How well do first-principles methods describe L12 ZrRh3?

Volume. Experiment gives 15.14 Å³/atom (diffraction), 15.06 Å³/atom (diffraction) and 14.68 Å³/atom (diffraction). Calculations give 15.17 Å³/atom with DFT (r2SCAN), 14.96 Å³/atom with revTPSS, 14.97 Å³/atom with vdW-DF-cx, 14.95 Å³/atom with hybrid DFT (HSE06), 15.73 Å³/atom with SevenNet-0 (machine-learned potential), 15.04 Å³/atom with SCAN, 14.77 Å³/atom with revPBE+D3, 14.96 Å³/atom with PBE0, 14.58 Å³/atom with DFT-LDA, 14.88 Å³/atom with DFT (PBEsol), 15.46 Å³/atom with optB88-vdW, 14.36 Å³/atom with HSE06+D3, 15.17 Å³/atom with optB86b-vdW and 15.47 Å³/atom with DFT (PBE).

Debye temperature. Experiment gives 436 K (calorimetric). Calculations give 436 K with B3LYP, 472 K with PBE0, 450 K with DFT (PBEsol), 427 K with optB88-vdW, 459 K with revPBE+D3, 442 K with DFT (r2SCAN), 428 K with DFT (PBE), 418 K with BEEF-vdW, 467 K with hybrid DFT (HSE06), 393 K with BLYP, 448 K with PBE+D3, 479 K with r2SCAN0, 459 K with DFT-LDA and 447 K with r2SCAN+D4.

Lattice constant a. Measurements give 3.926 Å (Cu3Au type), 3.927 Å (Cu3Au type) and 3.928 Å (Cu3Au-type, zirconium-rich limit of homogeneity range). Calculations give 3.905 Å with DFT (PBEsol), 3.995 Å with LAK, 3.918 Å with SCAN, 3.955 Å with DFT (PBE), 3.919 Å with r2SCAN+D4, 3.876 Å with DFT-LDA, 3.911 Å with PBE0, 3.93 Å with DFT (r2SCAN), 3.981 Å with RPBE, 3.929 Å with vdW-DF3-opt2, 3.858 Å with HSE06+D3, 3.991 Å with rVV10, 3.91 Å with hybrid DFT (HSE06) and 3.917 Å with r2SCAN+rVV10.